formula & space group & system & method & remark & calculated min. direct gap [eV] & lab value \\
\hline
In$_3$P$_2$Sb & Imm2 & - & r2SCAN0 & - & 1.374 & - \\
Cd$_2$SSe & - & two-dimensional (2D) nanosheet, on the lattice of Sn2SSe & HSE06 & - & 1.899 & - \\
Sr$_2$ScNbO$_6$ & I4/m & +1.5% uniaxial strain along [100] & r2SCANh & - & 4.302 & - \\
K2Al2SSe3 & P3m1 & - & HSE06 & - & 0.658 & - \\
CdZnSeTe & Pmm2 & +2% biaxial strain in the (001) plane & rSCAN & - & 1.226 & - \\
Ga$_2$S$_3$ & P$\bar{3}$m1 & - & PBE0 & - & 2.176 & Ga2S3 (Cc): band gap = 2.8 eV \\
La4Y2O9 & C2/m & - & r²SCAN & - & 4.431 & - \\
Pb$_3$S$_2$Se & I4/mmm & - & HSE06@PBE & - & 0.528 & - \\
Mg$_2$SnSiO$_6$ & R3 & - & PBE & - & 3.506 & - \\
ScAlN2 & R-3m & - & r²SCAN & - & 3.042 & - \\
GeBi4Te7 & P-3m1 & +3% biaxial strain in the (0001) plane, other dimensions held & HSE03 & - & 0.620 & unstrained GeBi4Te7 (P-3m1): band gap = 0.21 eV (powder, temperature dependence of resistivity in the intrinsic region) \\
Li$_2$TaNbO$_6$ & R3 & +1.2% biaxial strain in the (0001) plane & PW91 & - & 3.545 & - \\
VFeSb & F-43m & on the lattice of NbFeSb & LDA (VWN) & - & 0.774 & - \\
h-BN & - & +1.5% uniaxial strain along [1-100], other dimensions held & GW (G₀W₀@LDA) & - & 4.863 & BN (hexagonal (layered), P63/mmc): smallest direct gap = 6.42 eV (film, 300 K, photocurrent excitation spectroscopy) \\
B20 RuGe & P213 & +1.5% biaxial strain in the (001) plane & mBJ & doubtful: the gap is so narrow that the bands may be crossed or inverted & 0.276 & unstrained RuGe (B20 cubic, P213): band gap = 0.15 eV (ceramic, electrical resistivity) \\
MgZnBr$_4$ & Cmmm & - & GW (G₀W₀@PBE) & - & 4.080 & - \\